Simulation summary

formula	space group	system	functional	remark	result	measured
1T-HfS2	P-3m1	nanosheet, 3 layers	optB88-vdW	doubtful: the cell isn't fully relaxed	ionization potential 6.73 eV	-
InBi	F-43m	(110) surface, 19.4 Å film	DFT (PBE)	doubtful	electronic density of states near the Fermi level (within about 0.2 eV) 0.062 states/eV per atom	-
hcp Au	P63/mmc	(0001) surface, 17.1 Å film	revPBE+D3(BJ)	-	workfunction 5.04 eV	Au (fcc, Fm-3m): work function = 5.26 eV (He I UPS)
tetragonal Hg2Ca3(1 0 0) slab	P4/mbm	8.4 Å film	DFT (PBEsol)	-	surface formation energy 0.74 J m-2	-
Mg8ZnCdO10	C2/m	-	DFT (PBEsol)	doubtful: it includes the strain energy of another functional's geometry	mixing enthalpy with respect to Immm Mg4ZnO5 and Immm Mg4CdO5 2.270 meV/atom	-
SbAlSe3	P3m1	-	PBE+D3(BJ)	-	formation energy from the elements -0.47 eV per atom	-
Sn3SiGe4	P-43m	-	PET-OMat-S (machine-learned potential)	-	mean atomic volume 27.8 Å3/atom	-
B1 KF(0 0 1) slab	-	13.6 Å film	PBE+D3(BJ)	-	ionization potential 5.97 eV	KF (Fm-3m): ionisation energy = 10.44 eV (photoelectric threshold)
trigonal PtSeTe(11-20) slab	P3m1	5.9 Å film	DFT-LDA	-	electronic density of states near the Fermi level (within about 0.2 eV) 0.345 states/eV per atom	-
CoNi2Si6	Immm	(001) surface, 22.6 Å film	DFT (PBEsol)	-	electronic density of states near the Fermi level (within about 0.2 eV) 0.162 states/eV per atom	-
LaH2F	P6/mmm	O substituting for H, 12.5% O	DFT (PBEsol)	-	a-axis lattice constant 4.179 angstrom; c 4.613 angstrom; average of the 6 shortest interatomic distances from the doping site 2.399 angstrom; relative change in volume per atom 1.968 %	-
double perovskite Cs2AgSbCl6	Fm-3m	-	DFT (PBE)	-	mean atomic volume 31.8 Å3/atom	volume = 30.32 Å³/atom (213 K, diffraction)
monoclinic Al3Ni(0 1 0) slab	C2/m	8.3 Å film	DFT (PBEsol)	-	electronic density of states near the Fermi level (within about 0.2 eV) 0.408 states/eV per atom	-
cubic Cs2GeCl6(1 1 1) slab	Fm-3m	11.4 Å film	HSE06@PBE	-	ionization potential 7.51 eV	-
hexagonal In2Ca(11-20) slab	P6_3/mmc	4.9 Å film	DFT (PBEsol)	-	⟨dNN⟩ 3.018 angstrom; extent of the slab's atomic coordinates along the surface normal 2.607 angstrom; closest atom–atom distance 2.890 angstrom	-
monoclinic Sn3Ge4SeTe6	Cm	Ga dopant on a Ge site (site 1 of 4), 1 in 12	DFT (PBEsol)	-	computed HOMO-LUMO energy gap ΔEHL 0.000 eV	-